{"formula": "O3-sodium cobalt oxide", "sg": "No. 166", "xc": "DFT-r2SCAN", "remark": "doubtful: two programs disagree under PBEsol", "lattice thermal conductivity κ_L along c at 300 K [W/(m K)]": 15.83, "measured": "thermal conductivity = 37 W/(m K) (in the basal plane, 300 K)"}
{"formula": "chromatite (calcium chromate(VI))", "xc": "DFT-r2SCAN", "B_0 [GPa]": 80, "measured": "bulk modulus = 103.7 GPa (powder, energy-dispersive X-ray diffraction in a diamond anvil cell)"}
{"formula": "RbAlTe2", "sg": "I4/mcm", "xc": "evGW@r²SCAN", "calculated bandgap energy [eV]": 3.4}
{"formula": "Y4Sn3Ge", "sg": "Cm", "xc": "MACE-MPA-0 (machine-learned potential)", "B_0 [GPa]": 66}
{"formula": "tetragonal GaLa3Zn2", "sg": "No. 123", "case": "ε_biax = +1.5% in the (100) plane, all other strains zero", "xc": "r²SCAN+SOC", "calculated bandgap energy [eV]": 0.0}
{"formula": "tetragonal magnesium boronitride", "sg": "No. 123", "xc": "DFT (LDA)", "heat of formation [eV/atom]": -1.0}
{"formula": "BaAuP", "sg": "I41md", "case": "on the lattice of BaAgP", "xc": "vdW-DF2", "remark": "doubtful: this method may have relaxed the cell to another structure than the given one", "calculated bandgap energy [eV]": 0.3}
{"formula": "trigonal LaSn2", "sg": "No. 164", "case": "lattice fixed to that of SrSn2", "xc": "vdW-DF2", "density of states N(E) averaged over approximately E_F ± 0.2 eV [states/eV per atom]": 1.250, "average band velocity magnitude at E_F [10⁵ m/s]": 4.017}